Calculated properties

manganese aluminum germanide (space group Pmmn), AFM ↑↓↑↓ by GGA-PBEsol => atomic volume 14.6 Å^3/atom [measured: MnAlGe (P4/nmm): volume 15.15 Å³/atom (diffraction)]
YPd2Al (space group P63/mmc) by BLYP => atomic volume 19.9 Å^3/atom
manganese ditelluride (space group R3̄m) by SCAN+rVV10 => atomic volume 26.3 Å^3/atom [measured: MnTe2 (Pa-3): volume 27.89 Å³/atom (diffraction)]
GdPtPO (space group P4/nmm) by GGA-PBEsol => atomic volume 16.0 Å^3/atom
IrCo₄Ni₂ (space group R3m), -3% equibiaxial strain in (0001) by PET-OMat-S (machine-learned potential) => atomic volume 11.1 Å^3/atom
Sn₇S₂Se₂Te₃ (space group C2/m), -1.5% [100] uniaxial strain by PET-OMAD-S (machine-learned potential) => atomic volume 27.3 Å^3/atom
zinc-blende aluminium arsenide (space group F4̄3m), -1% equibiaxial strain in (001) by GGA-PBEsol => atomic volume 22.7 Å^3/atom [measured: unstrained AlAs (F-43m): volume 22.67 Å³/atom (diffraction)]
Ag₄Bi (space group C2/m) by GGA-PBEsol => atomic volume 19.1 Å^3/atom